Simulation summary

HSE predicts that ordered W0.5Mo0.5O2 (space group P-6m2, #187) (under uniaxial strain of -1% in the [1-100] direction) has a calculated bandgap of 1.05 eV. r2SCAN+rVV10 gives Cu2SnO4 (space group I-42m, #121) (remark: doubtful: it includes the strain energy of another functional's geometry) an E_form of -0.99 eV per atom. GGA-PBE gives PbGeSTe (space group Pmmn, #59) (cell parameters taken from PbSnSTe) a calculated bandgap of 0.54 eV. SevenNet-0 (machine-learned potential) predicts that MnCoNi6 (space group P4/mmm) has a cell volume per atom of 11.0 Å³ per atom. LDA predicts that Ga2B3P5 (space group Imm2, #44) has a calculated minimum direct energy gap of 0.655 eV. GGA-PBEsol gives Ba2ZrPbO6 (space group Fm-3m, #225) an E_form of -2.59 eV per atom. GGA-PBEsol predicts that LiCuBi2S6 (space group R3) (+1.2% biaxial strain in the (0001) plane) has a strain component in the direction normal to (0001) of -1.444 %. In the lab, SnS2 (2H polytype, hexagonal layered, P-3m1) shows a band gap of 2.48 eV (single crystal, 0 K, FTIR optical absorption). HSE06@PBE gives SnS2 (space group I-42d, #122) a calculated bandgap of 2.85 eV.